Computed values

According to the Hubbard-I limit (on PBEsol, with multiplets scaled to measurement), Nd2NiSb4 in P-4m2 has a f-ion oxidation state (Hubbard-I) of 3 and a VB → f electron transfer energy in the Hubbard-I limit of 2.4 eV.
At the r2SCAN level, ZrGe2O6 in Pbcn shows a mean atomic volume of 9.9 Å^3/atom.
At the r2SCAN level, BaGeSi3O9 in P-6c2 shows a mean atomic volume of 12.9 Å^3/atom.
At the r2SCAN level, the (102) surface of La2Ni4CuSb3 in P-4m2 (NSP calculation) shows an E_surf of 1.15 J/m^2.
At the G0W0 from r2SCAN level, SbAsSe3 in Pnma shows an electron energy at the onset of rapid impact ionization from G0W0 of 3.93 eV, a calculated G0W0 band gap used for the impact ionization rates of 0.96 eV, an onset energy of fast impact ionization for holes (G0W0) of 3.3 eV and an electron lifetime τ(Ec + 15 eV) from G_0W_0 of 0.49 fs.
At the a photodiode's simulation (drift-diffusion, with HSE06's gap and AMSET on r2SCAN's bands) level, chalcopyrite silver aluminum selenide shows a photodiode 3 dB bandwidth of 10.97 GHz, a bandwidth-efficiency product (BEP) of 10.97 GHz, a J_sat of 496.9 A/cm² and a photodiode quantum efficiency (QE) at 355 nm of 100 %.
According to r2SCAN+U, Li5Ni5Sn2O12 in C2 has a ΔEf of -1.72 eV atom⁻¹.
At the r2SCAN+rVV10 level, the (112) surface of YPt7Al2 in I4/mmm shows a work function Φ of 4.69 eV.
At the r2SCAN level, the (110) surface of defect chalcopyrite CdGa2S4 in I-4 shows an E_surf of 0.53 J/m^2.
According to r2SCAN+rVV10, lanthanum hafnate pyrochlore has a shear modulus G of 96 GPa and a modulus of elasticity of 244 GPa.
According to r2SCAN+rVV10, MgTiIn2 in P4/mmm has a max. atomic moment of 1.20 μ_B, a saturation magnetic polarisation Js of 0.00 T, an absolute DOS spin polarization at EF of 0.00 % and a min(E_non-FM) − EFM of -50 meV per magnetic atom.
At the r2SCAN level, the (010) surface of TaGa2 in Cmcm shows an E_surf of 1.62 J/m^2.